First-principles data

- CuFeS2 [I-42d]: r²SCAN maximum local magnetic moment 3.36 Bohr magnetons, μ_0M_s 0.00 T, magnetic energy difference ΔE = E_other − EFM (lowest-energy other order) -392 meV per magnetic atom; vs measured: ordered moment 3.85 μB (chalcopyrite, tetragonal, for Fe, powder neutron diffraction)
- orthorhombic Fe2BiGdO6 [No. 31]: HSE06 (remark: the magnetic order is undecided) maximum local magnetic moment 6.87 Bohr magnetons, μ_0M_s 0.00 T, magnetic energy difference ΔE = E_other − EFM (lowest-energy other order) -127 meV per magnetic atom
- tolbachite (CuCl2) [C2/m]: r²SCAN maximum local magnetic moment 0.57 Bohr magnetons, μ_0M_s 0.00 T, magnetic energy difference ΔE = E_other − EFM (lowest-energy other order) -11 meV per magnetic atom; vs measured: ordered moment 0.5 μB (for Cu, at 2 K, by neutron diffraction, on a powder)
- Li12Ca2La2Te3 [R-3m]: r²SCAN maximum local magnetic moment 0.28 Bohr magnetons, μ_0M_s 0.00 T, magnitude of the spin polarisation of the Fermi-level density of states 0.00 %, magnetic energy difference ΔE = E_other − EFM (lowest-energy other order) -5 meV per magnetic atom
- tetragonal PdFe [No. 129]: r²SCAN maximum local magnetic moment 3.19 Bohr magnetons, μ_0M_s 1.44 T, magnitude of the spin polarisation of the Fermi-level density of states 61 %, magnetic energy difference ΔE = E_other − EFM (lowest-energy other order) 7 meV per magnetic atom; vs measured: PdFe (CuAuI type, P4/mmm): ordered moment 2.85 μB (for Fe); PdFe (L1_0, P4/mmm): saturation magnetisation 1.37 T (298 K)
- tetragonal Co4FeTa [No. 123]: r²SCAN (remark: the magnetic order is undecided) maximum local magnetic moment 3.03 Bohr magnetons, μ_0M_s 1.57 T, magnitude of the spin polarisation of the Fermi-level density of states 30 %, magnetic energy difference ΔE = E_other − EFM (lowest-energy other order) 1.7 meV per magnetic atom
- monoclinic Pt2Fe2O7 [No. 14]: r2SCAN+U maximum local magnetic moment 3.85 Bohr magnetons, μ_0M_s 0.00 T, magnetic energy difference ΔE = E_other − EFM (lowest-energy other order) -111 meV per magnetic atom
- hexagonal Ti2Hf3Si3B [No. 193]: r²SCAN (remark: the magnetic order is undecided) maximum local magnetic moment 0.18 Bohr magnetons, μ_0M_s 0.00 T, magnitude of the spin polarisation of the Fermi-level density of states 0.00 %, magnetic energy difference ΔE = E_other − EFM (lowest-energy other order) -2 meV per magnetic atom